First-principles data

Within DFT-r2SCAN, LiYSiO4 (space group Pnma) is found to have a crystal density of 3.73 g/cc, an energy relative to the most stable decomposition products of 14 meV per atom and an E<sub>coh</sub> of 6.34 eV per atom. K<sub>2</sub>PtTe<sub>2</sub> (space group Immm, #71) was studied in DFT-r2SCAN, where its mean atomic volume equals 32.7 Å³/atom. YPdAu<sub>2</sub> (space group Pmmn, #59) was studied in DFT (LDA), where its crystal density equals 13.81 g/cc, its energy relative to the most stable decomposition products equals 5 meV per atom and its DOS at the Fermi level equals 0.34 per eV per atom. PdPt<sub>3</sub> (space group I4/mmm, #139) was studied in DFT-r2SCAN, where its mean atomic volume equals 15.3 Å³/atom. Within r2SCAN+rVV10, wurtzite zinc telluride (space group P6<sub>3</sub>mc, #186) is found to have a B<sub>0</sub> of 52 GPa. As measured, ZnTe (F-43m) has a bulk modulus of 51 GPa. The Ar<sub>i</sub> defect in danburite (CaSi<sub>2</sub>B<sub>2</sub>O<sub>8</sub>) was studied in r2SCAN, against HSE06's band edges, where its acceptor CTL w.r.t. VBM equals 6.88 eV and its depth ΔE of the deepest defect level from the closer of E<sub>c</sub> and E<sub>v</sub> equals 0.80 eV. Within the study of a defect (r2SCAN+rVV10, against HSE06's band edges), Mg on Ga's site in InGa4Sb5 (space group R3m) is found to have a ΔE<sub>f</sub> of the defect at midgap under optimal growth conditions for its formation of 0.25 eV. Within DFT-r2SCAN, Cr2NbO6 (space group P42/mnm) is found to have a crystal density of 5.23 g/cc, an energy relative to the most stable decomposition products of 17 meV per atom, an E<sub>coh</sub> of 5.91 eV per atom and a DOS at the Fermi level of 0.22 per eV per atom. Within DFT-r2SCAN, Hf24SnSi7O64 (space group P-42m) is found to have a ΔE<sub>f</sub> of -3.55 eV per atom. CdZn<sub>2</sub>Te<sub>3</sub> (space group Cc, #9) was studied in derived from a search for surface states (r2SCAN+rVV10) (remark: may differ on a face or cut of like energy), where its surface-to-bulk band gap ratio (semilocal DFT) equals 100 %. Within DFT-r2SCAN, the (114) surface of BaPd<sub>2</sub>As<sub>2</sub> (space group I4/mmm, #139) is found to have an E<sub>vac</sub> − E<sub>F</sub> of 3.77 eV. Within DFT-r2SCAN, Mn16Rh15AgSi16 (space group Cm) is found to have a shear modulus of elasticity of 74 GPa and a modulus of elasticity in tension of 192 GPa. The (100) surface of Ca5Rh2 (space group C2/c) was studied in DFT-r2SCAN, where its E<sub>ad</sub> of O using r²SCAN equals -2.31 eV. CaLaMgNbO<sub>6</sub> (space group Pc, #7) (no spin) was studied in DFT-r2SCAN, where its B<sub>0</sub> equals 152 GPa. Within r2SCAN+rVV10, Gd<sub>6</sub>Zn<sub>23</sub> (space group Fm-3m, #225) is found to have a magnetization M of 0.00 μ_B/atom. Pb<sub>2</sub>Sb<sub>2</sub>Te<sub>5</sub> (space group P-3m1, #164) was studied in r2SCAN+rVV10, where its shear modulus of elasticity equals 23 GPa and its modulus of elasticity in tension equals 56 GPa. Within DFT-r2SCAN, La<sub>3</sub>Pd<sub>5</sub>Si (space group Imma, #74) is found to have a mean atomic volume of 21.1 Å³/atom. NaBaYF<sub>6</sub> (space group P3, #143) was studied in DFT-r2SCAN, where its ΔE<sub>f</sub> equals -4.03 eV per atom. La2ReO5 (space group I4/m) was studied in DFT-PBEsol, where its crystal density equals 7.67 g/cc and its energy relative to the most stable decomposition products equals -32 meV per atom. Ti3PdO (space group I4/mcm) was studied in DFT-r2SCAN, where its crystal density equals 6.47 g/cc, its energy relative to the most stable decomposition products equals 20 meV per atom, its E<sub>coh</sub> equals 5.61 eV per atom and its DOS at the Fermi level equals 0.67 per eV per atom. Within DFT-r2SCAN, CoSbSe (space group P2/m, #10) is found to have a magnetization M of 0.07 μ_B/atom. RbInTe<sub>2</sub> (space group I4/mcm, #140) (temperature: 300, doping: 20) was studied in DFT-r2SCAN, where its complexity factor N<sub>v</sub>*K* at an electron doping level of 10²⁰ cm⁻³ and T = 300 K equals 1.6, its peak σS² along the most favorable axis relative to σS² along the least favorable axis at equal n-type doping (300 K) equals 1.5, its Fermi surface complexity factor at 300 K for a hole concentration of 10²⁰ cm⁻³ equals 1.1 and its p-type PF_best/PF_worst at 300 K and the optimal doping for the best axis equals 1.5. V<sub>5</sub>Ru<sub>6</sub>Ge (space group P2/m, #10) was studied in DFT-r2SCAN, where its crystal density equals 9.63 g/cc, its energy relative to the most stable decomposition products equals 2 meV per atom, its E<sub>coh</sub> equals 5.78 eV per atom and its DOS at the Fermi level equals 0.50 per eV per atom. Co<sub>7</sub>Ge<sub>8</sub>NbTe<sub>8</sub> (space group P1, #1) was studied in DFT-HSE06, where its theoretical minimum direct energy gap equals 0.77 eV. The (111) surface of RuIn<sub>2</sub> (space group Fm-3m, #225) was studied in DFT-r2SCAN, where its E<sub>vac</sub> − E<sub>F</sub> equals 4.33 eV. Within band alignment in G0W0 (on r2SCAN's bands), the (001) surface of MgSnO<sub>3</sub> (magnesium metastannate) (space group Cmcm, #63) (remark: from the mean of two faces 1.0 eV apart; about 0.5 eV more on a face of like energy; the crystal distorts in a learned potential) is found to have a G0W0 ionization potential of 9.27 eV and an electron affinity χ of the lowest-energy surface from G_0W_0 of 4.72 eV. A (101) slab of tetragonal Ag2HgSnTe4 (space group #82) (slab: large) was studied in the study of adsorption in HSE06 (starting from r2SCAN+rVV10's structures), where its HSE06 adsorption energy of CO equals -0.14 eV. Rh<sub>2</sub>Al<sub>5</sub> (space group P6<sub>3</sub>/mmc, #194) was studied in DFT-r2SCAN, where its B<sub>0</sub> equals 142 GPa. The (001) surface of Ti5NbC3 (space group C2/m) was studied in DFT-r2SCAN, where its E<sub>vac</sub> − E<sub>F</sub> equals 4.38 eV. Li<sub>3</sub>Ba<sub>2</sub>TaN<sub>4</sub> (space group C2/c, #15) was studied in DFT-HSE06, where its theoretical minimum direct energy gap equals 3.54 eV and its theoretical band gap with SOC equals 3.41 eV. Within DFT-r2SCAN, the (100) surface of Ca<sub>3</sub>GaAs<sub>3</sub> (space group Pnma, #62) (remark: may be polar) is found to have a surface energy per unit area of 0.98 J/m^2. Hf3ZrO8 (space group P-1) was studied in DFT-r2SCAN, where its electronic contribution to the dielectric constant from r2SCAN equals 4.62.